DFT-PBEsol predicts that Cd2Ag3PO6 (C2/m) has a formation energy of -0.98 eV/atom.

TPSSh predicts that Rb2CdPbTe4 (rubidium cadmium lead telluride) (I-42m) has a volume of 37.7 Å³/atom.

DFT-PBEsol predicts that the Ag-Cu-Zn compound AgCu3Zn4 (P4/mmm) (-0.75% [001] uniaxial strain) (remark: doubtful: the k-mesh, or the interpolation on it, may be too coarse) has an energy relative to the unstrained cell of 0.092 meV/atom and a uniaxial stress, positive in tension of -0.410 GPa.

DFT-PBEsol gives CuInSn2O6 (copper indium tin oxide) (R3) a formation energy of -1.43 eV/atom.

MACE-MPA-0 (machine-learned potential) gives LaBiO2 (lanthanum bismuth oxide) (R-3m) a shear modulus (Hill average) of 19.62 GPa, a Young's modulus (Hill average) of 54.78 GPa, an elastic constant C11 of 137.4 GPa, an elastic constant C12 of 67.49 GPa, an elastic constant C13 of 56.39 GPa and an elastic constant C33 of 152.6 GPa.

PET-OMAD-S (machine-learned potential) gives the Nb-Au compound Nb3Au2 (I4/mmm) (-3% [001] uniaxial strain) a volume of 17.1 Å³/atom. Measurements on unstrained Nb3Au2 (I4/mmm) find a volume of 17.34 Å³/atom (diffraction).

DFT-r2SCAN gives Pt3Ag5 (P4/mmm) (remark: doubtful) a density of states within about 0.2 eV of the Fermi level of 0.678 states/eV per atom.

SevenNet-l3i5 (machine-learned potential) gives BiLa4SbSe2 (P2/m) a lowest optical phonon at the zone centre (negative if imaginary) of 46.71 cm⁻¹.